How well do first-principles methods describe C18H18N4O6 (P1)?

Volume. In the lab it is 9.54 Å³/atom (120 K, diffraction). Calculations give 9.1 Å³/atom with r2SCAN+rVV10.